Benchmark for C12H6O2Br4 (C2)

Volume. Calculations give 13.41 Å³/atom with r2SCAN+rVV10. Experiment gives 13.63 Å³/atom (90 K, diffraction).